{"compound": "Hf2Fe7", "space_group": "C2/m", "method": "r²SCAN", "γ (most stable face and termination) [J/m2]": 2.25, "work function of the most stable termination of the lowest-energy surface [eV]": 4.57}
{"compound": "AgCd2AlSe4", "space_group": "Pmn21", "method": "HSE06+D3", "calculated smallest valence-to-conduction band separation at the same k-point [eV]": 2.02, "calculated electronic band gap E_g with SOC included [eV]": 1.93, "volumetric mass density [g/cm³]": 5.46, "energy relative to the most stable decomposition products [meV/atom]": 1}
{"compound": "Pd5Sr2Li5", "space_group": "Pmmm", "system": "interstitial oxygen atom (O_i)", "method": "MS2", "binding energy E_b of one inserted O atom [eV]": 4.76, "ΔV on adding one O atom [Å3]": 4.1, "net cell magnetic moment change ΔM for one added O atom [μB]": 0.00}
{"compound": "SmSF", "space_group": "P4/nmm", "method": "r²SCAN", "ΔH_f [eV per atom]": -3.38}
{"compound": "TaSe5", "space_group": "Cmcm", "method": "r2SCAN+D4", "mean atomic volume [A^3/atom]": 25.1}
{"compound": "AlCo2 (102) surface", "space_group": "P4/mmm", "method": "r²SCAN", "work function Φ [eV]": 4.51}
{"compound": "Ti5Ge3", "space_group": "P63/mcm", "method": "r²SCAN", "magnetic moment per atom [μ_B/atom]": 0.00}
{"compound": "GaInS3", "space_group": "P61", "method": "HSE", "calculated smallest valence-to-conduction band separation at the same k-point [eV]": 3.22, "observed": "band gap 2.73 eV (imaging spectroscopic ellipsometry)"}
{"compound": "SnAl2Ti5", "space_group": "Fmmm", "method": "r²SCAN", "remark": "the magnetic order is undecided", "magnetic moment per atom [μ_B/atom]": 0.00}
{"compound": "Al3RuZr2", "space_group": "P63/mmc", "system": "treated as non-magnetic", "method": "r²SCAN", "mean atomic volume [A^3/atom]": 17.1}
{"compound": "IrMgO4", "space_group": "P21/c", "method": "r²SCAN", "mass of O2 liberated in step 1 per unit mass of starting material [%]": 2.9}
{"compound": "Fe3Mn2Li5O10", "space_group": "P-1", "method": "r2SCAN+U", "ΔG(*OH) [eV]": 1.08, "η_OER [V]": 0.74, "reaction Gibbs energy ΔG of the OH-to-O step [eV]": 1.97}